Task: estimate the PBE result for ordered Ta0.5Nb0.5C (No. 187) ((0001) plane strained biaxially by +0.8%).
Answer: volume per atom 13 Å3/atom

Task: estimate the MACE-MPA-0+D3(BJ) (machine-learned potential) result for CdZnCl4 (C2/m).
Answer: volume per atom 23 Å3/atom

Q: What does PET-OMat-S (machine-learned potential) give for Ta6CN2 (No. 12)?
A: The volume per atom is 14 Å3/atom.

Task: estimate the SevenNet-l3i5 (machine-learned potential) result for ordered CoGe0.4Si0.6 (No. 123) ((001) plane strained biaxially by +1%).
Answer: volume per atom 11 Å3/atom

Q: What does PBEsol give for ordered Sc0.5In0.5N (No. 166) ((0001) plane strained biaxially by +1%)?
A: The volume per atom is 12 Å3/atom.

Task: estimate the PBE result for PbHg6S7 (No. 160).
Answer: volume per atom 28 Å3/atom

Q: What does PBEsol give for YScInN3 (C2/m) (C2/m order with 71% unlike pairs)?
A: The volume per atom is 13 Å3/atom.

Task: estimate the LDA result for hexagonal Ni2In.
Answer: volume per atom 13 Å3/atom
Experiment gives it a volume of 13.56 Å³/atom (diffraction).

Q: What does r2SCAN give for NiAs-type SnCu (+0.5% axial strain in the [0001] direction)?
A: The volume per atom is 19 Å3/atom.
Experimentally, unstrained SnCu (P63/mmc) has a volume of 19.33 Å³/atom (diffraction).

Q: What does MACE-MPA-0 (machine-learned potential) give for WHfO4 (No. 113) (remark: doubtful: it relaxed to a cell whose proportions differ from the given one's by over 8%)?
A: The volume per atom is 13 Å3/atom.

Q: What does PET-OMAD-S+D3(BJ) (machine-learned potential) give for CaCdF4 (No. 123)?
A: The volume per atom is 13 Å3/atom.

Q: What does PBE give for InNiO3 (No. 194)?
A: The volume per atom is 11 Å3/atom.

Task: estimate the PBEsol result for Ti6O (No. 162).
Answer: volume per atom 15 Å3/atom
As measured, Ti6O (P-31m) has a volume of 15.43 Å³/atom (diffraction).

Task: estimate the PBEsol result for InGaO3 (No. 148).
Answer: volume per atom 11 Å3/atom
Measurements on InGaO3 (P63/mmc) find a volume of 11.42 Å³/atom (diffraction).

Task: estimate the r2SCAN result for Y2ScInN4 (Cmme).
Answer: volume per atom 13 Å3/atom

Task: estimate the PBEsol result for AuGaSn2O6 (No. 146).
Answer: volume per atom 12 Å3/atom